Calculated properties

DFT-HSE06 predicts that NaFeO3 (space group R-3c) (on the lattice of NaRuO3) (remark: doubtful: the cell isn't fully relaxed) has a theoretical VBM–CBM gap of 0.00 eV.
GLLB-SC gives Ge₃SeTe₂ (space group P3m1) (ε_biax = +2.4% in the (0001) plane, all other strains zero) a theoretical VBM–CBM gap of 1.14 eV.
DFT-r2SCAN predicts that Zn₂InNO₂ (space group Cmc2₁) has a theoretical VBM–CBM gap of 0.70 eV.
DD-RSH-CAM predicts that chalcopyrite MgSiAs2 (space group I-42d) has a theoretical VBM–CBM gap of 1.93 eV. As measured, it has an optical gap of 1.83 eV (at an unstated temperature).